Calculated properties

TaNbO5 [Cmcm] / r2SCAN / unit-cell edge length a: 7.420 Å / unit-cell parameter b: 9.579 Å / length of lattice vector c: 7.423 Å / density: 4.455 g/cm^3 / mean nearest-neighbour distance: 1.906 Å
ordered InSe0.75S0.25 [P3m1] / PET-OMat-S+D3(BJ) (machine-learned potential) / isotropic shear modulus μ (Hill approximation): 12.93 GPa / Young's modulus (Voigt–Reuss–Hill average): 33.44 GPa / elastic stiffness coefficient c11: 60.04 GPa / elastic stiffness coefficient c12: 20.18 GPa / elastic stiffness coefficient c13: 12.70 GPa / elastic stiffness coefficient c33: 38.81 GPa
ScTaAl2 [Pmn21] / PBE / average DOS within approximately ±0.4 eV of the Fermi level: 0.644 states/eV per atom
SrCu2O3 [Cmmm] / PBE / average DOS within approximately ±0.2 eV of the Fermi level: 0.311 states/eV per atom
Tl [P63/mmc], +0.5% biaxial strain in the (0001) plane / PET-OMAD-S (machine-learned potential) / mean atomic volume: 29 Å³/atom [measured: unstrained Tl (P63/mmc): volume 28.04 Å³/atom (5 K, diffraction)]
TaNbRu2 [P4/mmm], +3% biaxial strain in the (100) plane, other dimensions held / PBE (remark: doubtful) / Fermi-surface average of vF: 3.785 10⁵ m/s
BaSnTi2O6 [Amm2] / r2SCAN / effective mass of electrons: 0.96 m₀
ZrGeO4 [Pmmm] / MACE-MPA-0 (machine-learned potential) / incompressibility: 193 GPa [measured: ZrGeO4 (I41/a): bulk modulus 238 GPa (high-pressure angle-dispersive powder X-ray diffraction)]